- Ga1 O3 Sc1 (space group P63/mmc), under biaxial strain of -1% in the (0001) plane: PBEsol calculated lowest direct band-gap energy E_dir 3.010 eV
- ordered W0.8Mo0.2N (space group P-6m2), under biaxial strain of +1% in the (0001) plane: PBEsol DOS within ~0.2 eV of E_F 0.532 states/eV per atom, energy relative to the unstrained structure 3.768 meV per atom, average of the two in-plane principal stresses (tension taken as positive) 6.454 GPa
- Ge1 Si2 (space group Imm2), external pressure of 0.5 GPa: GW (G0W0@PBE) calculated lowest direct band-gap energy E_dir 1.550 eV
- Cr1 K1 Na1 O3 (space group C2/c): PBE+U maximum local spin moment 2.110 Bohr magnetons
- Ag2 Ge1 Ni1 O4 (space group Pmm2), under biaxial strain of +2% in the (001) plane: PBE+U calculated energy band gap 0.00 eV
- Ge7Si (space group Cm): PBEsol cell length a 14.80 angstrom, lattice parameter b 3.972 angstrom, unit-cell edge length c 6.878 angstrom, calculated density 4.974 g/cm3, avg. NN distance r_NN 2.426 angstrom, lattice angle β of the conventional cell 117.7 deg
- Pd1 Pt1 Si1 (space group F-43m): MACE-MPA-0 (machine-learned potential) lowest zone-center optical phonon frequency (negative if imaginary) 106.3 1/cm
- HfRh3 (space group Pm-3m): PET-OMat-S (machine-learned potential) (remark: without LO-TO splitting) highest-frequency Γ mode without LO–TO splitting 200 1/cm
- CdZn4Se5 (space group I-4m2), +2.4% biaxial strain in the (001) plane: PBE average volume per atom 25.2 Å³ per atom
- CdS (cadmium monosulfide) (space group P63mc), in the CdSe lattice: PBEsol calculated energy band gap 0.79 eV; vs observed: unstrained CdS (P63mc): band gap = 2.4 eV (bulk)
- wurtzite gallium mononitride, +1% strain applied along the [11-20] axis: PBE cell length a 3.220 angstrom, unit-cell edge length c 5.236 angstrom, calculated density 5.878 g/cm3, avg. NN distance r_NN 1.969 angstrom, shortest center-to-vertex distance in the Ga coordination polyhedron 1.969 angstrom, longest Ga–neighbour distance in the first coordination sphere 1.977 angstrom; vs observed: unstrained GaN (P63mc): a = 3.189, c = 5.185 Å (300 K); unstrained GaN (wurtzite, P63mc): density = 6.1 g/cm³ (300 K)
- Mg2TaSb3O12 (space group Cmm2): HSE06@PBE calculated lowest direct band-gap energy E_dir 3.817 eV
- neighborite (sodium magnesium trifluoride): HSE03 calculated lowest direct band-gap energy E_dir 8.966 eV
- N5 Nb3 Zr2 (space group R-3m), external pressure of 20 GPa: PBEsol cell length a 3.089 angstrom, calculated density 8.512 g/cm3, avg. NN distance r_NN 2.171 angstrom, average of the 6 shortest interatomic distances from the Zr site 2.207 angstrom
- η2-AlCu (space group C2/m), +2.4% biaxial strain in the (100) plane: PBE+D4 DOS within ~0.2 eV of E_F 0.222 states/eV per atom
- antifluorite dilithium telluride (space group Fm-3m), +0.75% strain applied along the [001] axis: rSCAN average volume per atom 23.3 Å³ per atom; vs observed: unstrained Li2Te (Fm-3m): volume = 22.93 Å³/atom (diffraction)